Calculations on the (100) surface of europium dicarbide (EuC2) (space group I4/mmm, No. 139) (d_slab = 7.6 Å) with HISS yield a magnetic moment per atom of 2.33 μB per atom. Calculations on the (001) surface of FeGe2NaO6 pyroxene (d_slab = 5.3 Å) with WC (remark: not the ground state) yield a magnetic moment per atom of 0.50 μB per atom. Calculations on Ga2Mn2Si (space group P-3m1, No. 164) with r2SCAN+rVV10 yield a magnetic moment per atom of 0.96 μB per atom. With hybrid DFT (HSE06), we obtain for CoIrO6Pb (space group P-31m, No. 162) a magnetic moment per atom of 0.14 μB per atom. With v2-sregTM, we obtain for a nanosheet of MoSe2Te2V (space group Pm, No. 6) (3-layer-thick film) a magnetic moment per atom of 0.13 μB per atom. Calculations on LiCe2O3H (space group Immm) with BEEF-vdW yield a magnetic moment per atom of 0.26 μB per atom. With r2SCAN+D3(BJ), we obtain for the (100) surface of sodium trifluorocuprate (NaCuF3) (space group Pnma, No. 62) (d_slab = 11.1 Å) a magnetic moment per atom of 0.20 μB per atom. With MS0, we obtain for a thin (0001)-oriented layer of Mo2Ta5 (slab thickness ca. 13 Å, Miller indices {111} in the underlying cubic lattice, V substitution at the outermost Ta positions) a magnetic moment per atom of 0.34 μB per atom. Calculations on the (100) surface of MnPd8 (space group I4/mmm, No. 139) (d_slab = 8.2 Å) with DFT (r2SCAN) yield a magnetic moment per atom of 0.78 μB per atom. Calculations on the (100) surface of Sr2CuFeO3S (space group P4/nmm) (5.8 Å film) with DFT (r2SCAN) (remark: doubtful: a reported test of magnetic order or of stability may not show what is said of it) yield a magnetic moment per atom of 0.62 μB per atom. With hybrid DFT (HSE06), we obtain for ordered RbMo0.5W0.5Cl6 (space group R-3m, No. 166) a magnetic moment per atom of 0.12 μB per atom. Calculations on the (001) surface of Mo2IrNiGe2 (space group P-4m2) (12.6 Å film) with r2SCAN+rVV10 yield a magnetic moment per atom of 0.29 μB per atom. With DFT-PBEsol, we obtain for Ga3MnY2 (space group P63/mmc, No. 194) a magnetic moment per atom of 0.38 μB per atom. With DFT-PBEsol, we obtain for the (11-20) surface of Ni3Cu (space group R-3m) (3.7 Å film) a magnetic moment per atom of 0.53 μB per atom. Calculations on the (110) surface of MnNi2Al3 (space group P4/mmm) (7.9 Å film) with DFT (r2SCAN) yield a magnetic moment per atom of 0.49 μB per atom. With hybrid DFT (HSE06), we obtain for the (111) surface of Ni3Rh (space group Pm-3m, No. 221) (d_slab = 6.2 Å) a magnetic moment per atom of 1.03 μB per atom. With MGGAC, we obtain for elemental iron (Fe) (space group P6/mmm, No. 191) a magnetic moment per atom of 2.67 μB per atom. Experimentally, Fe (α, bcc) has a saturation moment per atom of 2.2 μB (low temperature). Calculations on Co2NiPd5 (space group P2/m) with DFT-PBEsol yield a magnetic moment per atom of 0.76 μB per atom. Calculations on a (110) film of TiMnIrZn (about 8 Å thick, with Ta for the outermost Ti) with DFT (r2SCAN) yield a magnetic moment per atom of 0.75 μB per atom. Calculations on the (001) surface of CoGe2La (space group Cmcm, No. 63) (d_slab = 10.5 Å) with DFT-PBEsol yield a magnetic moment per atom of 0.10 μB per atom. Calculations on the (100) surface of As2FeRhSr (space group I-4m2, No. 119) (d_slab = 6.0 Å) with r2SCAN+rVV10 yield a magnetic moment per atom of 0.49 μB per atom. With DFT-PBEsol, we obtain for a thin (0001)-oriented layer of Au3Mn (~9 Å thick, outermost Au replaced by Pd) a magnetic moment per atom of 1.12 μB per atom. With DFT-PBEsol, we obtain for Al4CoRh5 (space group P4/mmm, No. 123) a magnetic moment per atom of 0.29 μB per atom. Calculations on the (0001) surface of Co3Ta (space group P63/mmc, No. 194) (d_slab = 8.2 Å) with DFT-PBEsol yield a magnetic moment per atom of 0.55 μB per atom. Calculations on Co5IrCu2Al6 (space group Pm) with DFT (r2SCAN) yield a magnetic moment per atom of 0.53 μB per atom. With HISS, we obtain for gadolinium monosilicide (GdSi) (space group Pnma, No. 62) a magnetic moment per atom of 3.72 μB per atom. As measured, it has a saturation moment per atom of 3.65 μB (single crystal, in a saturating field, 4.2 K, pulsed-field magnetization up to 40 T). With DFT-PBEsol, we obtain for Sc3Ir2Co (space group Cmmm) a magnetic moment per atom of 0.05 μB per atom. With DFT (LDA), we obtain for the (010) surface of chromium diarsenide (CrAs2) (space group Cmc21, No. 36) (d_slab = 5.7 Å) a magnetic moment per atom of 0.71 μB per atom. With DFT-PBEsol, we obtain for the (001) surface of CoPt2 (space group Cmcm, No. 63) (d_slab = 7.6 Å) a magnetic moment per atom of 0.90 μB per atom. Calculations on CaFeGe2O6 (space group C2/c) with hybrid DFT (HSE06) yield a magnetic moment per atom of 0.40 μB per atom. With r2SCAN+SOC, we obtain for SSiU (space group P4/nmm, No. 129) a magnetic moment per atom of 0.57 μB per atom. Calculations on the (101) surface of cobalt distannide (CoSn2) (space group I4/mcm, No. 140) (d_slab = 4.1 Å) with DFT-PBEsol yield a magnetic moment per atom of 0.17 μB per atom.